Calculated properties

GeSi$_{2}$O$_{6}$ (space group C222) (uniaxial strain ∥ [001]: +2%, transverse dimensions constant) was studied in PBE, where its mean distance to the nearest neighbour equals 1.655 Å.
WReS$_{2}$Se$_{2}$ (space group P3m1) was studied in PBE+D3(BJ), where its density of states at the Fermi level equals 0.527 states/eV per atom.
Within PBEsol, NbWO$_{5}$ (space group I4mm) is found to have a volume of 18.3 Å³/atom.
CsCdP3O6 (space group R3) was studied in MACE-MPA-0+D3(BJ) (machine-learned potential), where its volume equals 17.6 Å³/atom.
Sc$_{4}$InN$_{5}$ (space group Immm) (-1.2% uniaxial strain parallel to [001]) was studied in LDA, where its hole mass (harmonic mean over directions) equals 0.490 m_e, its energy relative to the unstrained cell equals 2.082 meV/atom and its uniaxial stress, positive in tension equals -4.584 GPa.
Within PBE+D3(BJ), Sn$_{2}$VTe$_{3}$S$_{2}$Se (space group P3m1) is found to have a volume of 24.8 Å³/atom.
Ga7Te10 (space group R32) (+2.4% uniaxial strain along [1-100]) was studied in PBEsol, where its volume equals 31.1 Å³/atom. Measurements on unstrained Ga7Te10 (R32) find a volume of 31.10 Å³/atom (diffraction).
MgZn$_{2}$O$_{3}$ (space group Cmc2$_{1}$) was studied in MACE-MPA-0 (machine-learned potential), where its energy of formation equals -1.97 eV/atom.